crystal & space group & experimental value & theory & result \\
\hline
orthorhombic AgAl & Pmmn & AgAl (R-3m): volume 17.18 Å³/atom (diffraction) & r2SCAN & V/N 16 Å^3/atom \\
CeZnGeO & P4/nmm & - & r2SCAN & formation enthalpy -1.8 eV per atom \\
tetragonal K$_{3}$CmF$_{8}$ & I4/mmm & - & r2SCAN & E$_{hull}$ 8 meV atom⁻¹; E$_{coh}$ 4.15 eV per atom; calculated density 4.21 g cm⁻³; total magnetization 5 μB per formula unit; heat of formation with spin-orbit effects included -3.073 eV per atom \\
orthorhombic Ca$_{3}$Te$_{2}$Se & Immm & - & r2SCAN+rVV10 & Ca–Se nearest-neighbor distance 2.99 angstrom; Ca–Te nearest-neighbor distance 3.12 angstrom \\
rhombohedral Sc$_{2}$PdAl$_{3}$ & R$\bar{3}$m & - & r2SCAN & modulus of the palladium nuclear quadrupole coupling e²Qq/h 41.0 MHz; highest-frequency Pd NQR line 12.3 MHz; aluminum electric field gradient (V$_{zz}$) -0.95 ×10²¹ V/m²; EFG asymmetry parameter η at the Al site 0.77; modulus of the aluminum nuclear quadrupole coupling e²Qq/h 3.36 MHz; highest-frequency Al NQR line 0.924 MHz \\
AgMo2O2(PO4)(P2O7) & P21/c & - & r2SCAN+U & elastic constant C$_{11}$ 223 GPa; elastic constant C$_{12}$ 9.4 GPa; elastic constant C$_{13}$ 38.4 GPa; elastic constant C$_{22}$ 96.9 GPa; elastic constant C$_{23}$ 49.6 GPa; elastic constant C$_{33}$ 84.1 GPa \\
triclinic Nb$_{2}$S$_{9}$ & P$\bar{1}$ & - & r2SCAN+rVV10 & average Bader volume per Nb atom 12.0 Å3; average Bader volume per S atom 24.5 Å3 \\
Sr2ZnSbO6 & R-3 & - & r2SCAN & electronic density of states at the Fermi level N(E$_{F}$) 0.50 per eV per atom \\
cubic Zr$_{12}$Co$_{6}$Sb & Im$\bar{3}$ & - & r2SCAN & DOS at the Fermi level (SOC included) 0.96 per eV per atom \\
Ti6Pb2O & P-3m1 & - & r2SCAN & ω$_{p}$ 2.13 eV; Fermi velocity v$_{F}$ (rms) 1.93 ×10⁵ m/s; ρλ 22.1 ×10⁻¹⁶ Ω m²; minimum plasma frequency 1.75 eV; max. plasma freq. 2.74 eV; ρλ product along the best axis 13.9 ×10⁻¹⁶ Ω m² \\
BaAg2Br4 & I-42d & - & r2SCAN+rVV10 & electron band mass 0.34 m_0 \\
rhombohedral Cs$_{2}$NaRh$_{3}$F$_{12}$ & R$\bar{3}$m & - & r2SCAN & mean net atomic charge of Cs from Bader analysis 0.95 e; mean net atomic charge of Na from Bader analysis 0.90 e; mean net atomic charge of Rh from Bader analysis 1.69 e; mean net atomic charge of F from Bader analysis -0.66 e \\
triclinic C$_{13}$H$_{16}$F$_{3}$NO & P$\bar{1}$ & - & r2SCAN+rVV10 & average Bader volume per C atom 9.1 Å3; average Bader volume per H atom 6.4 Å3; average Bader volume per O atom 15.8 Å3; average Bader volume per N atom 13.3 Å3; average Bader volume per F atom 15.3 Å3 \\
rhombohedral Ac$_{3}$CmZr$_{4}$O$_{14}$ & R$\bar{3}$m & - & r2SCAN & magnitude of the Cm spin magnetic moment with spin-orbit coupling 6.13 μ_B; net spin magnetisation including spin-orbit coupling 6.83 μB per formula unit \\
triclinic Li$_{7}$P$_{3}$S$_{11}$ & P$\bar{1}$ & - & r2SCAN & ΔE(VB1–VB2) 0.00 eV \\
KBeScTe3 & Cmcm & - & r2SCAN+rVV10 & electron density-of-states effective mass 0.89 m_0; CB effective density of states at 300 K 2.1e+19 cm⁻³; energy difference between the first and second conduction bands 0.14 eV; effective mass of a hole (m*$_{h}$) 0.37 m_0; DOS effective mass m*$_{DOS}$ (holes) 0.65 m_0; effective density of states for holes at T = 300 K 1.3e+19 cm⁻³ \\